First-principles data

Q: What does r²SCAN give for the (111) surface of tetragonal RuIn3 (#136)?
A: The work function is 4.06 eV.

Task: estimate the r²SCAN+rVV10 result for the (100) surface of tetragonal CaHgSn2P4 (#82).
Answer: ionisation energy 4.96 eV

Task: estimate the r²SCAN result for orthorhombic Hf2TiO6 (#60).
Answer: volume 11.4 Å³ per atom

Q: What does r²SCAN's bands fitted to HSE06's (with spin-orbit coupling) give for monoclinic Zn3In2Te6 (#5) (temperature: 900, bands: hse06, carriers: electrons, doping: 19)?
A: The band gap used in the calculation (HSE06 with spin-orbit coupling) is 1.50 eV.

Q: What does Boltzmann equation in r²SCAN+U give for PtVO4 (I41md)?
A: The coherence fraction κC/κL at 300 K (r2SCAN+U, BTE) is 1.77 % and the average phonon linewidth-to-frequency ratio at 300 K from the Boltzmann transport equation with r2SCAN+U is 0.95 %.

Q: What does phonons alone in PBEsol, at 300 K give for monoclinic YPt8P2 (#12)?
A: The electronic mean free path ℓ at T = 300 K is 6.4 nm.

Q: What does a learned potential, harmonic, on a structure that the potential relaxed and DFT didn't give for rhombohedral PbS2 (#166)?
A: The minimum optical mode frequency at Γ from a machine-learning force field (MLFF, imaginary modes negative) is 20 cm^-1, the highest zone-centre mode wavenumber from an ML force field neglecting LO/TO splitting is 295 cm^-1, the minimum phonon frequency over cell-doubling q-points with a machine-learned interatomic potential (negative values denote imaginary frequencies) is 12 cm^-1, the largest imaginary phonon frequency from a machine-learning potential (given as negative, 0 if none) is 0 cm^-1, the MLIP maximum phonon frequency is 297 cm^-1 and the average phonon frequency from a machine-learning interatomic potential is 174 cm^-1.

Task: estimate the HSE result for rhombohedral RhBO3 (#167).
Answer: computed minimum vertical gap between the valence and conduction bands 3.23 eV

Task: estimate the r²SCAN+rVV10, quasi-harmonic to first order result for Ca5Al2Bi6 (Pbam).
Answer: mean αL (r²SCAN, 300–1000 K) 16.5 ppm/°C, (∂P/∂T)_V at 300 K (r2SCAN) 1.80 MPa/K, r2SCAN-calculated mean Grüneisen constant at 300 K 1.38 and mean linear thermal expansion coefficient at 300 K from r2SCAN 16.0 ppm/°C

Task: estimate the the bands' velocities (r²SCAN, with PBEsol's spin-orbit correction) result for hexagonal Ti4SnC3 (#194).
Answer: r2SCAN plasma energy including any spin-orbit correction 3.48 eV

Q: What does r²SCAN's bands fitted to HSE06's (with spin-orbit coupling) give for monoclinic TiGe2O6 (#15)?
A: The band gap used in the calculation (HSE06 with spin-orbit coupling) is 5.13 eV.

Task: estimate the r²SCAN result for triclinic K4TeO4 (#2).
Answer: enthalpy of formation -1.52 eV per atom

Task: estimate the r²SCAN result for monoclinic Al2Si2O7 (#15) (temperature: 300, grain: 1000).
Answer: lattice thermal conductivity along the most conductive direction at 300 K (BTE, r2SCAN) 23.39 W/mK, isotopically pure average lattice thermal conductivity at 300 K (r2SCAN, BTE) 21.44 W/mK, Γ_4ph/Γ_total of heat-carrying phonons at 300 K (r2SCAN, BTE) 8.9 %, cutoff MFP giving half of the total lattice thermal conductivity at 300 K by the BTE with the r2SCAN meta-GGA 132.2 nm, aa component of the lattice thermal conductivity tensor at 300 K (BTE with r2SCAN force constants) 21.37 W/mK and r2SCAN lattice thermal conductivity κL in the b direction at 300 K from the phonon Boltzmann equation 19.45 W/mK

Task: estimate the GGA-PBEsol result for monoclinic Al2Ge2O7 (#15).
Answer: volume 11.6 Å³ per atom
Experimentally, it has a volume of 11.39 Å³/atom (diffraction).

Q: What does r²SCAN give for triclinic Sr2FeN2 (#2) (remark: the magnetic order is undecided)?
A: The magnetization M is 0.08 μB/atom.

Q: What does r²SCAN0 give for tetragonal Sr12Al14O33 (#82)?
A: The computed band gap is 3.77 eV.

Task: estimate the HSE result for orthorhombic MgCd2S3 (#36).
Answer: computed band gap 2.94 eV

Q: What does r²SCAN give for YSc4O (Cmcm)?
A: The clean-limit London penetration depth (r2SCAN, with any spin-orbit correction) is 105 nm, the ξ0 (clean limit, r2SCAN + any SOC correction) is 331 nm, the λ × mean-squared phonon energy from r2SCAN (SOC correction included, if any) is 180 meV² and the ω_log (r2SCAN, with any SOC correction) is 15.7 meV.

Q: What does Boltzmann equation in the hybrid HSE06, with Ca's mass set to 6.9 give for CaVO2 (R-3m) (temperature: 300, mass of: Ca, mass: 6.9)?
A: The mean relative phonon linewidth at 300 K (BTE, HSE06, one element's mass changed) is 0.80 %, the off-diagonal share of the phonon thermal conductivity at 300 K in an HSE06 BTE calculation with the mass of one atomic species changed is 0.51 %, the HSE06-BTE ratio of four-phonon to total scattering for heat-conducting modes at T = 300 K, with the mass of one atomic species altered is 6.0 % and the MFP above which phonons carry half of the heat at 300 K (HSE06 Boltzmann transport, mass of one element altered) is 61.1 nm.

Task: estimate the optB86b-vdW result for Pd3Se4 (R-3m).
Answer: ρ 7.72 g/cm^3, decomposition energy (negative if stable) 38 meV per atom and DOS at EF 0.38 per eV per atom

Q: What does r²SCAN give for orthorhombic Nd3Ni2Sn7 (#65)?
A: The ρ is 7.96 g/cm^3, the decomposition energy (negative if stable) is 21 meV per atom and the DOS at EF is 0.29 per eV per atom.

Task: estimate the r²SCAN result for the (0001) surface of rhombohedral La4Ti3O12 (#148).
Answer: ionisation energy 5.50 eV

Task: estimate the r²SCAN+rVV10 result for rhombohedral Sc5GeTe4 (#166).
Answer: shear modulus 40 GPa and elastic modulus 100 GPa

Q: What does PBE0 give for triclinic Ba3Ga4O9 (#2)?
A: The magnetization M is 0.00 μB/atom.

Q: What does r²SCAN give for the (001) surface of triclinic AgOF (#2)?
A: The ionisation energy is 5.44 eV.

Task: estimate the HSE06, on the structure from r²SCANh, of the electrons alone, at long wavelengths result for SnWO4 (Pnna).
Answer: HSE06 refractive index 2.410 and birefringence at the HSE06 level 0.222

Task: estimate the Boltzmann equation in r²SCAN, with U's mass set to 183.8 result for monoclinic Sr2ZnUO6 (#14) (temperature: 300, mass of: U, mass: 183.8).
Answer: κl,avg (300 K, BTE, r2SCAN, mass of one element modified) 2.64 W/mK, largest principal value of the r2SCAN BTE lattice thermal conductivity tensor at 300 K with the mass of one element artificially altered 2.84 W/mK, r2SCAN BTE phonon thermal conductivity κph in the direction of poorest heat conduction at 300 K, with one element assigned a different mass 2.44 W/mK, ratio of maximum to minimum directional lattice thermal conductivity at 300 K from the Boltzmann transport equation with r2SCAN and an altered atomic mass for one element 1.16, isotopically pure average lattice thermal conductivity at 300 K (r2SCAN, BTE, one element's mass changed) 2.64 W/mK and mean relative phonon linewidth at 300 K (BTE, r2SCAN, one element's mass changed) 4.31 %

Task: estimate the r²SCAN, on the structure from HSE06 result for five-layer Aurivillius Sr2Bi4Ti5O18 (#41).
Answer: high-frequency dielectric constant calculated with r2SCAN 5.77

Task: estimate the r²SCAN result for tetragonal BaTlPb2 (#123).
Answer: magnetization M 0.00 μB/atom

Q: What does r²SCAN give for Ga4GeSb2Te (I-4)?
A: The ρ is 5.42 g/cm^3, the decomposition energy (negative if stable) is 5 meV per atom and the cohesive energy per atom is 3.06 eV per atom.

Q: What does r²SCAN give for rhombohedral PbTi(BO3)2 (#148)?
A: The bulk modulus K is 123 GPa.

Task: estimate the r²SCAN result for orthorhombic NdRhCu (#74) (remark: 4f moments left out).
Answer: magnetization M 0.00 μB/atom